Simulation summary

Crystal, Space group, System, Theory, Remark, Result, experimental value
AcZrNbO6, P2/m, -, PBE0, -, volume 15.0 Å³/atom, -
tetragonal ReMo, P42/mmc, -, r2SCAN meta-GGA, -, density 15.32 g/cm³; energy above competing phases 35 meV/atom; cohesive energy 6.57 eV/atom; states at Fermi level 0.91 per eV per atom, -
trigonal K2H, P-3m1, -, r2SCAN meta-GGA, -, resistivity at 300 K 12.0 μΩ cm, -
orthorhombic germanium monotelluride (GeTe), Cmc21, -, r2SCAN+rVV10, -, bulk modulus 26 GPa, "GeTe (rhombohedral, R3m): bulk modulus 38.7 GPa (ceramic, 300 K, derived from ultrasonic sound velocities)"
monoclinic Lu4Li2Na4O9, P21/m, -, HSE06 hybrid DFT, -, volume 13.1 Å³/atom, -
tetragonal CuNb2Ti, P4/nmm, (110) face, r2SCAN meta-GGA, -, work function 4.53 eV, -
Ti2RuRh, Fm-3m, (211) surface, DFT (PBEsol), -, surface energy 2.48 J/m2, -
rhombohedral InGeSe, R-3m, -, HSE06+D3, -, volume 26.0 Å³/atom, -
monoclinic ThPt2Se2S2, C2/c, -, r2SCAN+rVV10, -, volume 21.1 Å³/atom, -
rhombohedral PtIr, R-3m, -, r2SCAN meta-GGA, -, bulk modulus 316 GPa, "Ir0.5Pt0.5 (fcc solid solution, Fm-3m): bulk modulus 321 GPa (300 K, synchrotron XRD in diamond anvil cell)"
Bi4Te, Cm, -, r2SCAN+rVV10, -, calculated band gap 0.00 eV, -
triclinic Zr3Y4O12, P-1, -, r2SCAN meta-GGA, with a line 97% as strong at 369 cm⁻¹, strongest Raman line between 120 and 400 cm⁻¹ 389 cm⁻¹, -
tetragonal Cu2TlSe2, I4/mmm, -, isotropic Eliashberg theory in r2SCAN, -, superconducting temperature by isotropic Eliashberg theory in r2SCAN 0.0 K, -
GaSb, Pbam, -, r2SCAN+rVV10, -, shear modulus 30 GPa; Young's modulus 74 GPa, "GaSb (F-43m): shear modulus 34 GPa (polycrystal, 298 K); GaSb (sphalerite, F-43m): Young's modulus 76 GPa"
orthorhombic Re2WHfN6, C2221, -, HSE06 hybrid DFT, -, calculated band gap 0.54 eV, -
MgBeS2, Pna21, -, GW (G₀W₀@r2SCAN), -, calculated band gap 6.05 eV, -